r2SCAN predicts that a neutral O vacancy (site 2 of 2) in GaAlO3 (R32) (40-atom cell) has a calculated widest gap near the Fermi level of 3.110 eV and a calculated gap between filled and empty levels of 3.110 eV. As measured, GaAlO3 (alloy, R-3c) has a band gap of 6.45 eV (film, XPS energy-loss onset).